DFT results

Formula	Space group	System	Method	Remark	Computed band gap [eV]	expt.
CuAgCeGe2	I-4m2, no. 119	+1% biaxial strain parallel to (001)	GGA-PBEsol	-	0.00	-
TaBiO4	Cmmm, no. 65	-	HSEsol	-	2.80	TaBiO4 (phase not stated): band gap 2.7 eV
HgZnSeTe	R3m	-1% uniaxial strain along [0001]	PW91	doubtful: so small a gap may close between the k-points	0.02	-
SrSc2TiO6	R32	on the lattice of BaSc2TiO6	r²SCAN	-	2.53	-
NbOBrI	-	2D slab	GGA-PBE	doubtful	0.91	-
Al2AsSb	R3m, no. 160	+2.4% biaxial strain parallel to (10-10)	r²SCAN	-	0.59	-
TaScSr2O6	C2/c, no. 15	+1.5% biaxial strain parallel to (001)	PBE0	-	5.79	-
ZnCdMg2Te4	Pm, no. 6	-	GGA-PBE	-	1.33	-
Mo2VCsO8	P-3m1, no. 164	2 GPa	HSE03	-	0.00	-
orthorhombic Ba2SiO4	Pnma	-	GGA-PBE	-	4.98	-
SnPtTe4	P2/m	-	r²SCAN	-	0.00	-
MgZn2O3	P3m1	+1.5% biaxial strain in the (0001) plane	GW (G₀W₀@PBE)	-	2.44	MgZn2O3 (alloy, P63mc): band gap 3.99 eV (film, optical transmission)
ZrSSe	P3m1, no. 156	using the SnSSe cell parameters	GW (G₀W₀@PBE)	-	1.30	ZrSSe (P-3m1): band gap 1.46 eV (single crystal, n-type, approximate)
SnHfCd4O8	P2/m, no. 10	-	HSE06@PBE	-	2.40	-
Sc3InAl2N6	Cm	-0.75% biaxial strain in the (001) plane	GGA-PBEsol	-	1.12	-
WMoTe4	P-6m2	-	GW (G₀W₀@PBE)	-	1.05	-
GaAlIn4As2Sb4	Cm, no. 8	-	r²SCAN	doubtful: the gap is so narrow that the bands may be crossed or inverted	0.10	-
ScAgCs2Cl6	P-3m1, no. 164	-	HSE	-	4.43	-
2H-SiC	P63mc	+1.6% biaxial strain in the (10-10) plane	HSE	-	3.07	unstrained SiC (2H, P63mc): band gap 3.3 eV (indirect)
TaFeP2I2	P-6m2, no. 187	+0.8% biaxial strain parallel to (0001)	vdW-DF-cx	-	0.00	-
SiGe3	P-4m2, no. 115	-3% biaxial strain parallel to (001)	HSE	-	0.70	-
AlIn2N3	Cmc2_1, no. 36	-	GLLB-SC	-	1.82	-
GaInCu2O4	Pnnm, no. 58	-	BLYP	-	0.24	-
SnTe2	-	2D slab	HSEsol	-	0.24	-